Calculated properties

PBE run on KNaFe2O4 (#7) finished: volume = 15.6 Å³/atom
r²SCAN run on BaZnSi (#194) finished: density = 4.75 g/cm³, energy above competing phases = -30 meV/atom, cohesive energy = 3.19 eV/atom, states at Fermi level = 0.21 per eV per atom
r2SCAN+rVV10 run on LiGdCl4 (I41/a) finished: energy of formation = -2.49 eV/atom
r2SCAN+U run on Li2MgMnF6 (R3) finished: energy of formation = -3.29 eV/atom
r²SCAN run on YCo5 (#74) finished: volume = 13.8 Å³/atom; vs experimental value: YCo5 (P6/mmm): volume 14.06 Å³/atom (diffraction)
r2SCAN+rVV10 run on Mg(OH)2 (#5) finished: net moment = 0.00 μB/atom
r2SCAN+rVV10 run on CoMnO(PO4) (#15) finished: largest atomic moment = 3.23 μB, magnetisation = 0.00 T, lead of parallel spins over the best other order = -7 meV per magnetic atom
r²SCAN run on CeNbO4 (#15) finished: density = 6.03 g/cm³, energy above competing phases = -74 meV/atom, cohesive energy = 7.01 eV/atom
r2SCAN+D4 run on NbSiSeBr7 (#5), non-spin-polarized finished: volume = 31.7 Å³/atom
r²SCAN run on Ba5Mn6C2P6 (#139) finished: net moment = 0.00 μB/atom
r²SCAN run on β-Mg3As2 finished: volume = 21.1 Å³/atom; vs experimental value: Mg3As2 (Pn-3m): volume 22.70 Å³/atom (diffraction)
HSE06+D3 run on AgZrIO6 (#149) finished: computed band gap = 2.22 eV
r²SCAN run on HoOsGa3 (#221) finished: density = 10.89 g/cm³, energy above competing phases = -3 meV/atom, states at Fermi level = 0.38 per eV per atom
r²SCAN run on CuZnBS3 (#21) finished: density = 4.13 g/cm³, cohesive energy = 3.96 eV/atom
r2SCAN+U run on SrSmFeO4 (#39) finished: density = 6.43 g/cm³, energy above competing phases = 22 meV/atom
PBE run on MnNi2Cu (#139) finished: density = 8.44 g/cm³, energy above competing phases = 50 meV/atom, cohesive energy = 4.28 eV/atom, states at Fermi level = 1.19 per eV per atom
HSEsol run on HfIBr2 (#38) finished: computed band gap = 0.78 eV
PBE run on LaYN2 (#166) finished: volume = 16.7 Å³/atom
r2SCAN+rVV10 with independent particles and HSE06's gap run on KLu2AuO4 (#164), gap: HSE06, wavelength: 589, thickness: 500 finished: electronic permittivity by independent particles = 4.49
mBJ run on RbSn (C2/c) finished: computed band gap in mBJ = 1.43 eV
PBE run on KCr2Cl5 (#123) finished: largest atomic moment = 2.91 μB, magnetisation = 0.00 T, lead of parallel spins over the best other order = -337.3 meV per magnetic atom
r²SCAN run on Mn4Fe2Si2B (Amm2) finished: largest atomic moment = 3.11 μB, magnetisation = 1.84 T, size of the spin polarisation at Fermi level = 36 %, lead of parallel spins over the best other order = 25 meV per magnetic atom
PBE run on NaFeO2 (Pna21) finished: net moment = 0.00 μB/atom; vs experimental value: NaFeO2 (R-3m): saturation moment per atom 1.25 μB (in a saturating field, pulsed-field magnetization to 25 T)
r²SCAN run on TlAlF6 (Imma) finished: computed band gap = 3.86 eV